formula	symmetry	case	method	remark	result	lab value
AuCu2Hg	I-4m2, no. 119	-	hybrid DFT (HSE06)	-	volume 15.7 Å³/atom	-
Cu10AlIn	P-62m, no. 189	+2% biaxial strain in (0001), no Poisson relaxation	optB88-vdW	-	density of states within about 0.4 eV of the Fermi level 0.291 states/eV per atom	-
In3NAs2	P3m1	-	DFT (PBEsol)	-	density of states within about 0.4 eV of the Fermi level 0.135 states/eV per atom	-
Sc5GaAs6	P4/mmm, no. 123	-	DFT (PBEsol)	-	volume 19.9 Å³/atom	-
Mg2ZrPbO6	R3, no. 146	ε_biax = +2% in the (0001) plane	hybrid DFT (HSE06)	-	strain normal to the (0001) plane -1.453 %	-
Ru4IrCu3Al8	Amm2, no. 38	-	DFT (r2SCAN)	-	formation energy -0.65 eV/atom	-
Sc6AlGaO2	Fmmm, no. 69	uniaxially strained by -1.5% along [010]	r2SCAN+SOC	-	density of states within about 0.2 eV of the Fermi level 0.518 states/eV per atom	-
Sn2SO5	P-421c, no. 114	-	DFT (PBEsol)	-	lowest optical phonon at the zone centre (negative if imaginary) 21.86 cm⁻¹	-
ZnSiO3	Ibam, no. 72	uniaxially strained by -1% along [001]	DFT (PBEsol)	-	calculated smallest direct gap 3.603 eV	-
C3H6N10O3	P1, no. 1	at 4 gigapascals	PBEsol+D3(BJ)	-	hole mass (harmonic mean over directions) 1.736 m_e	-
Co5Cu2Ti7	P4/mmm	-	DFT (r2SCAN)	-	density of states within about 0.4 eV of the Fermi level 1.125 states/eV per atom	-
BaCaMnO4	I4mm, no. 107	-	hybrid DFT (HSE06)	-	formation energy -2.39 eV/atom	-
CsO2I	C2/c, no. 15	-	DFT (PBEsol)	-	static dielectric constant 15.4	-
L12 Pt3Ag	Pm-3m	+2.25% uniaxial strain along [111], other dimensions held	DFT (r2SCAN)	-	density of states within about 0.2 eV of the Fermi level 0.913 states/eV per atom; mean Fermi velocity 4.167 10⁵ m/s; uniaxial stress, positive in tension 6.655 GPa	-
Sr3ZnSb2O9	P-3m1	-	DFT (r2SCAN)	doubtful	hole mass (harmonic mean over directions) 0.997 m_e	-
C10H4Cl5NO2S	P-1	-2% uniaxial strain along [001]	BEEF-vdW	-	volume 16.7 Å³/atom	unstrained C10H4Cl5NO2S (P-1): volume = 15.86 Å³/atom (294 K, diffraction)
SrSbS4	P-1, no. 2	-	TASK	-	electron effective mass 0.44 m_e	-
SiBr3At	Pmn21, no. 31	-	mTASK	-	hole mass (harmonic mean over directions) 2.149 m_e	-
Pb2CdSnS4	R-3m, no. 166	-	BEEF-vdW	-	electron effective mass 0.19 m_e	-
Ti2V2Si2C	Cm	at 9 GPa	DFT (PBEsol)	-	volume 12.4 Å³/atom	-
WRuNiSi3	R3m, no. 160	-	MN15-L	-	calculated smallest direct gap 0.437 eV	-
Hf4AgIn3	I4/mmm, no. 139	+3% biaxial strain in (100), no Poisson relaxation	DFT (r2SCAN)	-	mean distance to the nearest neighbour 3.112 Å; shortest distance from Hf to its first shell of neighbours 3.108 Å; longest distance from Hf to its first shell of neighbours 3.208 Å	-
Pd2Co8Ni	C2/m, no. 12	-	PET-OMat-S (machine-learned potential)	-	shear modulus (Hill average) 79.23 GPa; Young's modulus (Hill average) 206.2 GPa; Poisson's ratio (Hill average) 0.301; longitudinal speed of sound in a polycrystal 5.400 km/s; transverse speed of sound in a polycrystal 2.882 km/s; elastic Debye temperature 421.5 K	-
Ba2Mg4Au2ZnCd	P4mm, no. 99	-	DFT (PBEsol)	-	formation energy -0.39 eV/atom	-